DFT results

[r²SCANh] trigonal SrMn2F6 (#162): volume per atom = 15.1 Å^3/atom
[DFT (r2SCAN)] L21 Co2TaGa: volume per atom = 12.9 Å^3/atom [expt.: volume 12.99 Å³/atom (diffraction)]
[r²SCAN+rVV10] tetragonal Al2SbAs (#115): volume per atom = 25.8 Å^3/atom
[DFT (r2SCAN)] rhombohedral Nb6Ni6Zn (#166): volume per atom = 13.9 Å^3/atom